Calculated properties

PBEsol gives Hf substituting for Ta (site 1 of 2) in Ta4SnC2As in P-6m2 (1 in 16) a density of states within about 0.4 eV of the Fermi level of 0.398 states/eV per atom. r²SCAN gives cobalt on the nickel site in Zr₅NiSb₃ in No. 193 (16.7% Co) a lattice constant a of 8.616 Å, a lattice constant c of 5.782 Å, a mean distance from the doped site to its 8 nearest neighbours of 2.664 Å and a change in volume per atom of -0.011 %. HSE12s gives Mn substituting for Ir in Y2Ir3Zn in R-3m (1 in 12) a density of states within about 0.4 eV of the Fermi level of 0.495 states/eV per atom, a spin polarisation near the Fermi level of -6.40 %, a net spin moment of the cell of 5.056 μB and a largest spin moment on one atom of 4.352 μB. r²SCAN gives Y4SeS2 in R-3m a lattice constant a of 3.907 Å, a lattice constant c of 38.45 Å, a density of 4.887 g/cm³, a mean distance to the nearest neighbour of 2.754 Å and a shortest distance between two atoms of 2.710 Å. PET-MAD-S 1.6 (machine-learned potential) predicts that a neutral niobium-on-copper antisite in Nb₂MoCu in No. 123 (32-atom cell, from the pure elements) has a formation energy of 0.32 eV. OFR2 gives Au4Ag3CdIn in Cm a density of states within about 0.4 eV of the Fermi level of 0.298 states/eV per atom. MS1 predicts that a neutral P vacancy in LaPSe in Pnma (24-atom cell) has a net spin moment of the cell of 0.999 μB and a largest spin moment on one atom of 0.117 μB. r²SCAN gives the (11-20) surface plane of Ta₃C₂ in No. 166 (9.4 Å film) a work function of 3.59 eV. HSE06 gives the (010) surface plane of LiTlZnSe₂ in No. 12 (4.1 Å film) a computed band gap of 3.20 eV. SG4 gives Ta substituting for Ti (site 2 of 2) in Ti4GaC2As in P-6m2 (1 in 16) a density of states within about 0.4 eV of the Fermi level of 0.464 states/eV per atom. r2SCAN+SOC predicts that titanium on the niobium site in Nb₃Mo₅ in No. 229 (1 in 12) (remark: doubtful: it includes the strain energy of another functional's geometry) has a substitution energy of -0.05 eV. HSE06+D3 gives a nanosheet of HfZrSe₃Te in No. 12 (3 layers) a computed band gap of 0.50 eV. BLYP+D3(BJ) gives the (111) surface plane of Cs₂PoI₆ in No. 225 (20.3 Å film) an electron affinity of 4.03 eV. r²SCAN gives Li substituting for Pd (next to 4 La and 8 Pd) in LaPd6Bi in P4/mmm (1 in 24) a substitution energy of 0.69 eV. PBEsol predicts that the (001) surface plane of FeSi₂ in No. 123 (15.3 Å film) has a work function of 5.52 eV. As measured, FeSi2 (Cmce) has a work function of 4.7 eV (film, ultraviolet photoelectron spectroscopy). rVV10 predicts that a nanosheet of YClBr₂ in No. 12 (5 layers) has an ionization energy of 7.39 eV.